First-principles data

When argutite (GeO2) is calculated with DFT-PBE (remark: doubtful), the mean electronic dielectric constant ε∞ is 4.565 and the long-wavelength index of refraction (isotropic average) is 2.136. In the lab, GeO2 (P42/mnm) shows an electronic permittivity of 4.1 (in the basal plane) and a refractive index of 2.05 (tetragonal, rutile).
We ran DFT-PBE on BaCaCd2O4 in P4/mmm and found that its enthalpy of formation is -1.81 eV atom⁻¹.
When Li2S in Fm-3m (on the lattice of Li2Se) is calculated with PBE0, the calculated Eg^dir is 5.151 eV.
When tetragonal YBi2O4Cl in #123 is calculated with DFT (LDA), the V/N is 16.0 Å3/atom. Experiment gives it a volume of 16.46 Å³/atom (diffraction).
We ran PBE0@PBE on monoclinic ZrCl4 (zirconium chloride) in #13 and found that its calculated bandgap is 5.94 eV.
We ran MACE-MPA-0 (machine-learned potential) on tetragonal ordered Ta1.5Nb0.5S5 in #99 and found that its wavenumber of the lowest-lying optical phonon at the Brillouin zone centre (negative if imaginary) is -94.44 1/cm.
We ran DFT-PBEsol on sigma-Ni2P2O7 in #14 (biaxial ε∥ = +2%, (001) plane) (remark: not the ground state) and found that its magnetic moment is 0.36 μB/atom.
When monoclinic Ge4C in #12 is calculated with DFT-PBE, the mean density of states in a window of roughly ±0.2 eV centred on EF is 0.065 states/eV per atom.
When WFe2B3 in Cmcm is calculated with DFT (r2SCAN), the mean density of states in a window of roughly ±0.4 eV centred on EF is 0.686 states/eV per atom.
When tetragonal Bi2FeAlO6 (bismuth iron aluminum oxide) in #123 is calculated with LAK, the magnetic moment is 0.48 μB/atom.
We ran DFT-PBEsol on YInN2 in R-3m (on the lattice of ScInN2) and found that its mean NN distance is 2.278 Å and its mean Y-site bond distance (CN = 6) is 2.291 Å.
We ran PBE+D3(BJ) on trigonal VSnS2Se2 in #156 (+1.6% equibiaxial strain in (0001), other strain components zero) and found that its mean NN distance is 2.536 Å, its shortest Se–neighbor distance in the first coordination shell is 2.576 Å and its distance from Se to its farthest first-shell neighbor is 2.666 Å.